DFT results

C2MgN2S2 (space group P21/c) was studied in r2SCAN+D3(BJ), where its hole effective mass (harmonic mean over directions) equals 2.216 mₑ.
Within DD-r2SCANH, ordered CuGaSe$_{0.5}$Te$_{1.5}$ (space group C2) (-1.2% biaxial strain in the (001) plane) is found to have a theoretical bandgap of 1.23 eV.
Na$_{4}$Au$_{2}$PBi (space group Amm2) was studied in HSE06, where its theoretical bandgap equals 0.71 eV.
Within HSE06, ZnNiFe$_{2}$C (space group P4/mmm) is found to have a D(E) averaged from about 0.4 eV below to about 0.4 eV above E$_{F}$ of 0.232 states/eV per atom, a spin polarization ratio near the Fermi energy of -23.45 % and a maximum site-projected spin moment of 2.857 μ_B.
Ba$_{2}$C$_{3}$ (space group Pnnm) was studied in vdW-DF3-opt1, where its E$_{form}$ equals -0.07 eV per atom.
Zr4TiZn (space group P4/mmm) was studied in PET-OMat-S (machine-learned potential), where its lowest zone-centre optic mode frequency (negative when imaginary) equals 72.35 cm-1.
PtGeTe (space group P2$_{1}$3) was studied in PET-MAD-S 1.6 (machine-learned potential), where its E$_{form}$ equals -0.50 eV per atom.
Within BLYP, InScS$_{2}$ (space group R3m) (-2.4% biaxial strain in the (0001) plane) is found to have a strain-induced change in total energy of 9.206 meV/atom and a mean in-plane stress (negative in compression) of -2.556 GPa.
Within mBEEF, SnTiHfBa$_{3}$O$_{9}$ (space group P3m1) is found to have a mean atomic volume of 13.8 Å^3/atom.
Within PBEsol, RuP4 (space group C2221) is found to have a polycrystalline transverse sound velocity of 4.758 km/s and a Θ$_{D}$ (elastic) of 632.4 K.
Ba$_{4}$SbICl$_{4}$ (space group Cm) (+1.5% uniaxial strain along [010], other dimensions held) was studied in PBEsol (remark: without LO-TO splitting), where its highest-frequency Γ mode without LO–TO splitting equals 183 cm-1.
Within MACE-MPA-0 (machine-learned potential), Al$_{3}$NiRh$_{2}$Ti$_{2}$Hf (space group Amm2) is found to have an incompressibility of 153 GPa.
Within PBEsol, LuO$_{2}$ (space group C2/m) is found to have a theoretical smallest direct gap of 3.561 eV.
ordered CdS$_{0.4}$Se$_{0.6}$ (space group R3m) was studied in PBEsol, where its lowest zone-centre optic mode frequency (negative when imaginary) equals 24.81 cm-1.
Zr$_{2}$S (space group P6$_{3}$/mmc) (+0.75% uniaxial strain along [0001]) was studied in HSE06, where its theoretical bandgap equals 0.00 eV.
Within LDA, half-Heusler SnPtMg is found to have an incompressibility of 100 GPa.
Within PBEsol, Zn$_{2}$CaSSe$_{2}$ (space group I$\bar{4}$m2) is found to have a hole effective mass (harmonic mean over directions) of 0.907 mₑ.
AlPOTe3 (space group P1) was studied in PBEsol (remark: doubtful), where its total (electronic + ionic) dielectric constant equals 20.8.
In experiments on unstrained Co3W (Ni3Sn type (D0_19), P63/mmc), a = 5.13, c = 4.13 Å (X-ray diffraction). Within r2SCAN, D019 Co$_{3}$W (space group P6$_{3}$/mmc) (-2% uniaxial strain along [0001]) is found to have a cell parameter a of 5.071 Å, a c-axis lattice parameter of 4.027 Å, a density ρ of 13.36 g cm⁻³, an average nearest-neighbor distance of 2.478 Å, a shortest W–neighbor distance in the first coordination shell of 2.513 Å and a longest W–neighbour distance in the first coordination sphere of 2.536 Å.
Experimentally, InTe (Fm-3m) has a volume of 29.22 Å³/atom (diffraction). Within r2SCAN+D4, InTe (space group R$\bar{3}$m) is found to have a mean atomic volume of 36.4 Å^3/atom.
Within r2SCAN, AlZn$_{3}$Li$_{2}$ (space group R$\bar{3}$m) is found to have a D(E) averaged from about 0.2 eV below to about 0.2 eV above E$_{F}$ of 0.258 states/eV per atom, a Drude plasma energy ħω_p averaged over directions of 5.845 eV, a Drude ħω_p (ab-plane component) of 5.810 eV, a Drude plasma energy ħω_p along the c axis of 5.915 eV, a ρ × λ (directional average) of 13.84 10⁻¹⁶ Ω m² and an in-plane ρλ product of 13.97 10⁻¹⁶ Ω m².
When InSc3 (P63/mmc) is measured, the volume is 23.13 Å³/atom (diffraction). Within PBEsol, hexagonal InSc$_{3}$ is found to have a mean atomic volume of 22.3 Å^3/atom.
Within r2SCAN+rVV10+SOC, Mo$_{4}$WNb (space group Cmmm) is found to have a mean atomic volume of 15.9 Å^3/atom.
Within MACE-MPA-0+D3(BJ) (machine-learned potential), LaGeNO$_{2}$ (space group Imma) is found to have a mean atomic volume of 11.8 Å^3/atom.